Calculated properties

Calculations on Br3 Cl3 Cs3 K1 Rb2 [Cmm2] with PW91 yield a calculated min. direct gap of 4.218 eV.

Calculations on Ga1 In1 P1 Sb1 [P3m1] with rSCAN (remark: doubtful: the gap is so narrow that the bands may be crossed or inverted) yield a calculated min. direct gap of 0.116 eV.

Calculations on Li2 Nb1 O6 Ta1 [C2/m] (+2.4% uniaxial strain along [100], other dimensions held) with HSE06@PBE yield a calculated min. direct gap of 5.758 eV.

Calculations on B1 Na3 S3 [C2/c] (+4.5% shear strain between [001] and [010]) with HSE06@PBE yield a calculated min. direct gap of 3.800 eV.

Calculations on cubic CaTiO3 [Pm-3m] with HSE06 hybrid DFT yield a calculated min. direct gap of 3.781 eV. Experiment gives CaTiO3 (orthorhombic perovskite, Pnma) a smallest direct gap of 3.5 eV (Gamma-Gamma, approximate).

Calculations on WZ InAs (-3% biaxial strain in the (0001) plane, other dimensions held) with HSE06 hybrid DFT yield a calculated min. direct gap of 0.723 eV. Measurements on InAs (wurtzite, P63mc) find a band gap of 0.44 eV (nanostructure, 300 K, polarized photocurrent spectroscopy).

Calculations on Ba1 O6 Sr1 Ti2 [Fm-3m] (-3% uniaxial strain along [111]) with DFT (PBEsol) yield a calculated min. direct gap of 1.692 eV. In experiments on Ba1 O6 Sr1 Ti2 (alloy, Pm-3m), the smallest direct gap is 3.96 eV (film, optical transmittance).

Calculations on galena (PbS) [Fm-3m] with GW (G0W0 from PBE) yield a calculated min. direct gap of 0.702 eV. As measured, it has a smallest direct gap of 0.41 eV (rocksalt, 300 K, direct).

Calculations on S4 Se4 Sn3 Ti1 [P3m1] (-0.75% biaxial strain in the (0001) plane) with GLLB-SC yield a calculated min. direct gap of 0.791 eV.

Calculations on La1 Te3 Y1 [P3m1] with DFT (PBEsol) yield a calculated min. direct gap of 0.961 eV.

With DFT (PBE), we obtain for Hf1 O6 Pb2 Ti1 [Pmm2] (-1% biaxial strain in the (001) plane) a calculated min. direct gap of 2.397 eV.

With PBE+U, we obtain for O6 Pb1 Sc2 Ti1 [R32] a calculated min. direct gap of 2.034 eV.

Calculations on As1 S3 Tl3 [R3m] (+2% biaxial strain in the (11-20) plane, other dimensions held) with HSE06@PBE yield a calculated min. direct gap of 1.502 eV.

Calculations on Ge1 O4 Si1 [Cmmm] (+2% uniaxial strain along [010]) with HSE06 hybrid DFT yield a calculated min. direct gap of 4.492 eV.

Calculations on La5 Lu1 O9 [R3] with rSCAN yield a calculated min. direct gap of 4.397 eV.

Calculations on RbAlSiO4 [P63] (+3% uniaxial strain along [11-20], other dimensions held) with HSE06@PBE yield a calculated min. direct gap of 6.104 eV.

With HSE06@PBE, we obtain for Cd2 Mg1 Te3 [P3m1] (+2% biaxial strain in the (0001) plane, other dimensions held) a calculated min. direct gap of 1.713 eV.

Calculations on rutile SnO2 [P42/mnm] (+1% biaxial strain in the (001) plane) with DFT (PBE) yield a calculated min. direct gap of 0.560 eV. When unstrained SnO2 (rutile, P42/mnm) is measured, the band gap is 3.62 eV (298 K).

With HSE06 hybrid DFT, we obtain for a 2D sheet of Al1 Ga1 In2 Se6 (+3% biaxial strain in its plane) a calculated min. direct gap of 1.948 eV.

With PBE0@PBE, we obtain for KBBF (KBe2BO3F2) [R32] (-2.25% biaxial strain in the (0001) plane, other dimensions held) a calculated min. direct gap of 8.589 eV. As measured, unstrained KBe2BO3F2 (R32) has an optical gap of 8.45 eV (UV absorption edge).

With HSE06 hybrid DFT, we obtain for Hf2 Se6 Zr1 [P-3m1] a calculated min. direct gap of 1.742 eV.

Calculations on Al2 Ga6 N1 P7 [Pm] (+1.6% biaxial strain in the (100) plane) with HSE06@PBE yield a calculated min. direct gap of 1.443 eV.

Calculations on Al1 O8 Si2 Ta1 [I-4m2] with DFT (PBEsol) yield a calculated min. direct gap of 4.329 eV.

With PBE0, we obtain for Mo1 S1 Te3 W1 [P3m1] (+1.2% shear strain between [11-20] and [0001]) a calculated min. direct gap of 1.775 eV.

Calculations on AlB6N7 [Fmm2] (at 1 GPa) with r2SCAN+D3(BJ) yield a calculated min. direct gap of 4.149 eV.

Calculations on NaLaGe2O6 [I-42m] (on the lattice of NaLaSn2O6) with HSE06@PBE yield a calculated min. direct gap of 0.861 eV.

Calculations on cubic HfO2 [Fm-3m] with PBE+SOC yield a calculated min. direct gap of 3.753 eV. When HfO2 (monoclinic, P21/c) is measured, the smallest direct gap is 5.61 eV (powder, 300 K, diffuse reflectance).

Calculations on Hf1 O4 Zr1 [I41/a] (+0.8% uniaxial strain along [001]) with DFT (PBE) yield a calculated min. direct gap of 4.443 eV.

With DFT (PBE), we obtain for I2 Li4 Se2 Sr1 [P4/mmm] (+2% uniaxial strain along [110]) a calculated min. direct gap of 2.113 eV.

With GW (G0W0 from PBE), we obtain for loellingite FeAs2 a calculated min. direct gap of 0.669 eV.

With DFT (PBEsol), we obtain for Nb1 O10 Ta3 [Pmm2] (+1.5% biaxial strain in the (001) plane) a calculated min. direct gap of 2.233 eV.

With RPBE, we obtain for Ag4GeCS6 [Cm] a calculated min. direct gap of 0.764 eV.